formula, symmetry, case, method, remark, result, experimental value
cubic SrPb3, "Pm-3m, No. 221", "(111) in-plane biaxial strain of +3%, no out-of-plane cell relaxation", DFT-r2SCAN, -, density of electronic states g(E) within roughly 0.2 eV on either side of the Fermi level 0.370 states/eV per atom; strain energy 14.69 meV atom⁻¹; average in-plane stress (σxx + σyy)/2 (tensile > 0) 2.358 GPa, -
cubic perovskite SrFeO3, Pm-3m, spins ferromagnetic, DFT-PBEsol, -, atomic volume 10.9 Å3/atom, -
hexagonal Ti4HgPbC2, "P-6m2, No. 187", (11-20) in-plane biaxial strain of +1%, DFT-PBEsol, -, calculated VBM–CBM gap 0.00 eV, -
rhombohedral PtNi4, "R-3m, No. 166", -, EAM (force field), without LO-TO splitting, highest Γ-point phonon frequency 303 1/cm, -
tetragonal Rb6PbO5, "I4mm, No. 107", -, WC, -, calculated VBM–CBM gap 1.26 eV, -
Au2PbP2, Cmcm, -, DFT-PBEsol, doubtful: it includes the strain energy of another functional's geometry, E_f -0.14 eV atom⁻¹, -
monoclinic In5AlN4As2, "Cm, No. 8", -, PET-OMAD-S (machine-learned potential), -, bulk elastic modulus 94 GPa, -
stannite Cu2CoSnSe4, -, -, PET-OMat-S (machine-learned potential), -, atomic volume 23.2 Å3/atom, volume 22.72 Å³/atom (diffraction)